Computed values

RaSnF6 in R-3, neutral Li interstitial, 24-atom cell
functional: HSE06 hybrid DFT
calculated widest gap near the Fermi level: 4.797 eV
calculated gap between filled and empty levels: 1.356 eV
net spin moment of the cell: 1 μB
largest spin moment on one atom: 0.252 μB

monoclinic Ag<sub>3</sub>PtF<sub>7</sub> in Cm, neutral V<sub>F</sub> defect (site 2 of 5), 33 atoms per supercell
functional: vdW-DF-C09
calculated widest gap near the Fermi level: 0.820 eV
calculated gap between filled and empty levels: 0.096 eV

triclinic AlBr<sub>4</sub> in P-1, neutral H<sub>i</sub> defect, 30 atoms per supercell
functional: PBE0-1/3
calculated widest gap near the Fermi level: 4.775 eV
calculated gap between filled and empty levels: 4.775 eV
net spin moment of the cell: 1 μB

chalcopyrite-type ZnGeP<sub>2</sub>, Te<sub>Ge</sub> defect, 1 out of 8
functional: mTASK
calculated widest gap near the Fermi level: 0.350 eV
calculated gap between filled and empty levels: 0.204 eV
experiment: undoped ZnGeP2 (I-42d): band gap = 2.2 eV

double perovskite MgLa<sub>2</sub>GeO<sub>6</sub>, Ga<sub>Ge</sub> defect, 1 out of 7
functional: DFT-LDA
calculated widest gap near the Fermi level: 4.301 eV
calculated gap between filled and empty levels: 0.000 eV

Na5NpO6 in C2/m, neutral Na vacancy (site 2 of 3), 36-atom cell
functional: r2SCAN meta-GGA
calculated widest gap near the Fermi level: 1.336 eV
calculated gap between filled and empty levels: 0.000 eV

monoclinic Rb<sub>2</sub>AcLaS<sub>4</sub> in P2/m
functional: HSE06 hybrid DFT
calculated widest gap near the Fermi level: 3.599 eV
calculated gap between filled and empty levels: 3.599 eV

monoclinic Pb<sub>7</sub>Se<sub>3</sub>Te<sub>4</sub> in Cm
functional: GGA-PBEsol
calculated widest gap near the Fermi level: 0.411 eV
calculated gap between filled and empty levels: 0.411 eV

orthorhombic MgZn<sub>2</sub>CrN<sub>4</sub> in Pmn2<sub>1</sub>, Ga<sub>Zn</sub> defect, 1 out of 8
functional: LC-ωPBE
remark: doubtful
calculated widest gap near the Fermi level: 6.396 eV

BaBe2ZnB2O6F2 in P-3, N substituting for O, 16.7% N
functional: N12
remark: doubtful
calculated widest gap near the Fermi level: 2.773 eV

trigonal ZrRuI<sub>6</sub> in P31m, neutral Zr<sub>I</sub> defect (site 2 of 2), 24 atoms per supercell
functional: r²SCAN50
calculated widest gap near the Fermi level: 3.864 eV
calculated gap between filled and empty levels: 3.864 eV
net spin moment of the cell: 1 μB
largest spin moment on one atom: 0.933 μB

monoclinic CdZn<sub>3</sub>S<sub>3</sub>Te in Cm, N<sub>S</sub> defect (site 3 of 3), 1 out of 12
functional: HSE06 hybrid DFT
calculated widest gap near the Fermi level: 0.785 eV
calculated gap between filled and empty levels: 0.000 eV

tetragonal MnGa<sub>2</sub>Se<sub>4</sub> in I-4, Ge<sub>Ga</sub> defect (site 2 of 2), Ge doping level: 25%
functional: RS-DDH
remark: doubtful: the moment doesn't fit the electron count, so bands are partly filled on this k-mesh
calculated widest gap near the Fermi level: 0.460 eV
calculated gap between filled and empty levels: 0.000 eV
net spin moment of the cell: 9.5 μB
largest spin moment on one atom: 4.407 μB
experiment: undoped MnGa2Se4 (defective chalcopyrite, I-4): band gap = 2.67 eV (single crystal, 0 K, temperature-dependent optical absorption)

monoclinic Hf<sub>3</sub>ZrS<sub>7</sub>Se in Pm, Nb<sub>Hf</sub> defect (site 2 of 3), 1 out of 6
functional: HSE06+D3(BJ)
remark: doubtful
calculated widest gap near the Fermi level: 0.386 eV
net spin moment of the cell: 1 μB
largest spin moment on one atom: 0.615 μB

monoclinic LiP in P2<sub>1</sub>/c, Ca<sub>Li</sub> defect (9-fold site), 1 out of 32
functional: GGA-PBEsol
calculated widest gap near the Fermi level: 0.666 eV
calculated gap between filled and empty levels: 0.000 eV

AgGaTe2 in P-4m2
functional: HSE06 hybrid DFT
calculated widest gap near the Fermi level: 0.517 eV
calculated gap between filled and empty levels: 0.517 eV
experiment: AgGaTe2 (chalcopyrite, I-42d): band gap = 1.32 eV (298 K, direct)

BiInMn2O6 in R3, Co substituting for Mn (site 1 of 2), 1 in 8
functional: sX-LDA
calculated widest gap near the Fermi level: 0.414 eV
calculated gap between filled and empty levels: 0.000 eV
net spin moment of the cell: 28 μB
largest spin moment on one atom: 4.479 μB

rhombohedral KLa<sub>2</sub>TaO<sub>6</sub> in R3, Ti<sub>Ta</sub> defect, 1 out of 4
functional: r²SCAN+D3(BJ)-ATM
calculated widest gap near the Fermi level: 3.602 eV
calculated gap between filled and empty levels: 0.205 eV

wurtzite GaP
functional: HSE06 hybrid DFT
calculated widest gap near the Fermi level: 2.142 eV
calculated gap between filled and empty levels: 2.142 eV
experiment: GaP (P63mc): band gap = 2.19 eV (nanostructure, film, 10 K, photoluminescence excitation)

rhombohedral La<sub>2</sub>ScAlO<sub>6</sub> in R3
functional: GW (G0W0 from HSE06)
calculated widest gap near the Fermi level: 6.159 eV
calculated gap between filled and empty levels: 6.159 eV

CsLi2Sb in Pmmn
functional: DD-RSH-CAM
calculated widest gap near the Fermi level: 1.798 eV
calculated gap between filled and empty levels: 1.798 eV

ScSbSe<sub>2</sub>Te, 2D sheet
functional: HSE06 hybrid DFT
calculated widest gap near the Fermi level: 1.527 eV
calculated gap between filled and empty levels: 1.527 eV

monoclinic CaCrF<sub>5</sub> in C2/c, Br<sub>F</sub> defect (site 2 of 3), 1 out of 20
functional: r²SCAN+rVV10
calculated widest gap near the Fermi level: 2.325 eV
calculated gap between filled and empty levels: 2.325 eV

La2Cd2PSbO2 in P4mm, Sn substituting for Sb, 1 in 4
functional: r²SCANh
remark: doubtful
calculated widest gap near the Fermi level: 0.647 eV
net spin moment of the cell: 1 μB